When a two-dimensional (2D) nanosheet of BN in P-6m2 (5 ML) is calculated with HSE06@PBE, the calculated band-gap energy is 5.68 eV. As measured, BN (P-6m2) has an optical gap of 5.83 eV (film, 1 layer, UV-vis absorption).
We ran PBE+D3(BJ) on Sb<sub>2</sub>Te<sub>3</sub> in Pnma and found that its mean atomic volume is 31.7 Å³/atom. As measured, Sb2Te3 (R-3m) has a volume of 31.97 Å³/atom (302 K, diffraction).
When a sheet of 1T-PtSe2 in P-3m1 (1 layer) is calculated with r²SCAN+rVV10, the CBM depth below vacuum is 4.43 eV.
We ran PET-MAD-S 1.6+D3(BJ) (machine-learned potential) on ordered Cd<sub>0.75</sub>Zn<sub>0.25</sub>S in P-43m and found that its mean atomic volume is 23.4 Å³/atom.
When the (11-20) surface of NaBeAs in P63/mmc (7.6 Å film) is calculated with DFT (PBEsol), the CBM depth below vacuum is 3.06 eV.
When BaCaAl<sub>4</sub>Ga<sub>4</sub> in Cmmm is calculated with DFT (PBEsol), the DOS near E<sub>F</sub> (about ±0.4 eV) is 0.310 states/eV per atom.
We ran DFT (LDA) on a two-dimensional (2D) nanosheet of MoSeTe in P3m1 (4 ML) (remark: doubtful) and found that its CBM depth below vacuum is 5.08 eV.
When W substituting for Ta in VTaC<sub>2</sub> in R-3m (site fraction 1/7) is calculated with PET-MAD-S 1.6 (machine-learned potential), the substitutional energy is 1.77 eV.
We ran DFT (PBE) on the (110) surface of CsCl-type SiCo in Pm-3m (5.9 Å film) and found that its vacuum work function is 4.94 eV. Experiment gives SiCo (P213) a work function of 4.87 eV (polycrystal).
When a sheet of WS2 in P63/mmc (1 layer) is calculated with DFT (LDA), the CBM depth below vacuum is 4.06 eV. When WS2 (R3m) is measured, the electron affinity is 3.62 eV (film, 1 layer, inverse photoemission with UPS).
When Fe<sub>6</sub>PtNi in P4/mmm is calculated with DFT (PBEsol), the lattice parameter a is 3.908 Å and the lattice parameter c is 6.184 Å.
We ran PBE+D3(BJ) on B substituting for Si in ordered Ge<sub>1.5</sub>Si<sub>1.5</sub>N<sub>4</sub> in P-6 (site fraction 1/6) and found that its calculated widest band gap in the vicinity of the Fermi level is 3.521 eV and its calculated HOMO-LUMO energy gap ΔE<sub>HL</sub> is 0.000 eV.
When Zn substituting for B (next to 4 As) in InB<sub>2</sub>PAs<sub>2</sub> in P3m1 (site fraction 1/8) is calculated with DFT (r2SCAN), the substitutional energy is -0.43 eV.
We ran DFT (LDA) on a (110)-oriented film of HfC (slab thickness of about 10 Å) and found that its density of states at the Fermi energy is 0.336 states/eV per atom.
We ran DFT (PBEsol) on a neutral C-on-Si antisite defect (next to 2 C) in Si<sub>4</sub>C<sub>3</sub>Ge in P-4m2 (32-atom supercell, referenced to the pure elements) (remark: doubtful) and found that its formation energy is 1.78 eV.
When the ordered Hf<sub>0.5</sub>Ti<sub>0.5</sub>Si(010) surface in Pmc2<sub>1</sub> (10.2 Å slab) is calculated with revPBE, the DOS near E<sub>F</sub> (about ±0.2 eV) is 0.676 states/eV per atom.